Calculated properties

formula	symmetry	system	measured	method	remark	result
C4H5NO3	P212121	at 4 GPa	-	r2SCAN+D3(BJ)	doubtful	reciprocal of the direction-averaged inverse hole effective mass 6.570 m0
NaLiZnO2	P3m1	-2.4% uniaxial strain along [0001]	-	vdW-DF	-	theoretical energy gap 1.74 eV
hexagonal Co2Ge	P63/mmc	-	-	BEEF-vdW	-	mean atomic volume 11.6 Å^3/atom
MgMn3Se2Te2	P3m1	-	-	DFT (r2SCAN)	-	net magnetization 1.88 μ_B/atom
La6AgAuO12	C2/m	-1.5% biaxial strain in the (001) plane	-	MACE-MPA-0 (machine-learned potential)	-	strain energy per atom 5.186 meV atom⁻¹; mean in-plane stress (negative in compression) -3.527 GPa
IrGe	Pnma	-	volume = 15.37 Å³/atom (diffraction)	vdW-DF2	-	mean atomic volume 18.0 Å^3/atom
BaVP2	P4/nmm	-	-	PET-OMat-S (machine-learned potential)	-	ΔH_f -0.79 eV per atom
rhombohedral S	R-3	at 0.5 GPa	-	DFT (r2SCAN)	-	effective mass of electrons 1.13 m0
Co9B2Ge4	I-42m	+3% uniaxial strain along [001]	-	DFT (r2SCAN)	-	density of states N(E) averaged over approximately E_F ± 0.4 eV 0.619 states/eV per atom; spin polarization near the Fermi level -33.01 %; largest local magnetic moment (spin contribution) 0.954 μ_B; strain energy per atom 6.802 meV atom⁻¹; axial stress under uniaxial loading (tensile positive) 6.343 GPa
RuRhP	F-43m	-	-	DFT (PBEsol)	-	C44 42.48 GPa; Voigt-Reuss-Hill Poisson ratio ν_VRH 0.363; polycrystalline longitudinal sound velocity 6.208 km s⁻¹; speed of sound (shear waves, polycrystal) 2.879 km s⁻¹; Θ_D (elastic) 401.9 K
BaMgAg2Nb2O8	P-3	-	-	hybrid DFT (HSE06)	-	theoretical smallest direct gap 4.405 eV
C12H16NiO2Se8	P-1	-	-	HSE06+D3(BJ)	doubtful: it relaxed to a cell whose proportions differ from the given one's by over 8%	ΔH_f -0.02 eV per atom